Q: What does DFT (PBE) give for PdRu3Si2 (space group P-3m1, No. 164) (at 3 GPa)?
A: The unit-cell parameter a is 4.179 angstrom, the unit-cell parameter c is 5.267 angstrom, the D_calc is 9.708 g cm⁻³, the ⟨d_NN⟩ is 2.529 angstrom and the avg. 1NN shell distance (Ru site) is 2.684 angstrom.

Q: What does DFT (PBE) give for a sheet of SnBiSbTe4?
A: The unit-cell parameter a is 4.410 angstrom, the ⟨d_NN⟩ is 3.103 angstrom, the out-of-plane distance between the outermost atoms is 11.22 angstrom, the minimum distance from Bi to its nearest neighbors is 3.073 angstrom and the maximum first-shell bond length around bismuth is 3.295 angstrom.

Q: What does DFT (PBE) give for Cu6TeSe5 (space group P3m1, No. 156)?
A: The unit-cell parameter a is 4.041 angstrom, the unit-cell parameter c is 17.91 angstrom, the D_calc is 5.925 g cm⁻³, the ⟨d_NN⟩ is 2.421 angstrom, the minimum distance from Cu to its nearest neighbors is 2.377 angstrom and the maximum first-shell bond length around copper is 2.539 angstrom.

Task: estimate the r2SCAN meta-GGA result for ZnGeN2 (space group Ima2).
Answer: unit-cell parameter a 5.525 angstrom, length of lattice vector b 7.409 angstrom, unit-cell parameter c 5.264 angstrom, D_calc 5.117 g cm⁻³ and ⟨d_NN⟩ 1.857 angstrom

Q: What does rev-vdW-DF2 give for MoPI (space group P-6m2, No. 187) (at 4 GPa)?
A: The unit-cell parameter a is 3.330 angstrom, the unit-cell parameter c is 12.17 angstrom, the D_calc is 7.213 g cm⁻³, the ⟨d_NN⟩ is 2.604 angstrom, the minimum distance from I to its nearest neighbors is 2.778 angstrom and the maximum first-shell bond length around iodine is 2.778 angstrom.

Task: estimate the PBE+U result for orthorhombic GdFeO3.
Answer: unit-cell parameter a 5.666 angstrom, length of lattice vector b 7.758 angstrom and unit-cell parameter c 5.393 angstrom
In the lab, it shows a = 5.609, b = 7.669, c = 5.349 Å (diffraction, on the paper's own axes).

Task: estimate the DFT (PBEsol) result for Li4AlTaO6 (space group Amm2, No. 38) (+1.5% biaxial strain in the (100) plane).
Answer: unit-cell parameter a 3.934 angstrom, length of lattice vector b 10.48 angstrom, unit-cell parameter c 6.269 angstrom, D_calc 4.261 g cm⁻³, ⟨d_NN⟩ 1.878 angstrom and minimum distance from Li to its nearest neighbors 1.950 angstrom

Q: What does DFT (PBEsol) give for Sr2MnN2F2 (space group I4/mmm, No. 139) (at 10 GPa)?
A: The unit-cell parameter a is 3.629 angstrom, the unit-cell parameter c is 13.49 angstrom, the D_calc is 5.536 g cm⁻³, the ⟨d_NN⟩ is 2.158 angstrom and the average of the 6 shortest interatomic distances from the Mn site is 2.057 angstrom.

Q: What does PBE+U give for Sr3NiV2O9 (space group P-3m1)?
A: The unit-cell parameter a is 5.524 angstrom and the unit-cell parameter c is 6.793 angstrom.

Q: What does DFT (PBEsol) give for hcp Zn (space group P63/mmc)?
A: The unit-cell parameter a is 2.609 angstrom, the unit-cell parameter c is 4.797 angstrom, the D_calc is 7.676 g cm⁻³, the ⟨d_NN⟩ is 2.609 angstrom, the minimum distance from Zn to its nearest neighbors is 2.609 angstrom and the maximum first-shell bond length around zinc is 2.832 angstrom.
As measured, it has a = 2.664, c = 4.944 Å (hcp) and a density of 7.14 g/cm³ (distorted hcp, 298 K).

Task: estimate the rev-vdW-DF2 result for PtReSe4 (space group P3m1) (at 3 GPa).
Answer: unit-cell parameter a 3.583 angstrom, unit-cell parameter c 10.97 angstrom, D_calc 9.489 g cm⁻³, ⟨d_NN⟩ 2.519 angstrom, minimum distance from Re to its nearest neighbors 2.541 angstrom and maximum first-shell bond length around rhenium 2.544 angstrom

Q: What does DFT (PBE) give for CuAlSiSe4 (space group I-4, No. 82) (-3% biaxial strain in the (001) plane)?
A: The unit-cell parameter a is 5.355 angstrom, the unit-cell parameter c is 11.00 angstrom, the D_calc is 4.577 g cm⁻³, the ⟨d_NN⟩ is 2.344 angstrom, the minimum distance from Se to its nearest neighbors is 2.312 angstrom and the maximum first-shell bond length around selenium is 2.426 angstrom.
In the lab, unstrained CuAlSiSe4 (tetragonal) shows a density of 4.23 g/cm³.

Task: estimate the DFT (PBE) result for ordered Mg0.25Zn0.75O (space group Pmm2, No. 25) (+0.8% uniaxial strain along [100]).
Answer: unit-cell parameter a 3.299 angstrom, length of lattice vector b 6.536 angstrom, unit-cell parameter c 4.569 angstrom, D_calc 4.794 g cm⁻³, ⟨d_NN⟩ 1.994 angstrom and minimum distance from Zn to its nearest neighbors 1.997 angstrom

Task: estimate the DFT (PBE) result for Cu2NiSe3 (space group P-6m2, No. 187) (at 3 GPa).
Answer: unit-cell parameter a 3.949 angstrom, unit-cell parameter c 17.07 angstrom, D_calc 6.089 g cm⁻³, ⟨d_NN⟩ 2.339 angstrom, minimum distance from Se to its nearest neighbors 2.280 angstrom and maximum first-shell bond length around selenium 2.448 angstrom

Task: estimate the DFT (PBEsol) result for Cu2CdSnO4 (space group P-3m1, No. 164).
Answer: unit-cell parameter a 3.407 angstrom, unit-cell parameter c 11.45 angstrom, D_calc 6.093 g cm⁻³ and ⟨d_NN⟩ 1.894 angstrom

Q: What does PBE+D3(BJ) give for Sn4GeS5Se5 (space group P3m1) (-3% biaxial strain in the (0001) plane)?
A: The unit-cell parameter a is 3.594 angstrom, the unit-cell parameter c is 30.17 angstrom, the D_calc is 5.426 g cm⁻³, the ⟨d_NN⟩ is 2.585 angstrom, the minimum distance from S to its nearest neighbors is 2.478 angstrom and the maximum first-shell bond length around sulfur is 2.568 angstrom.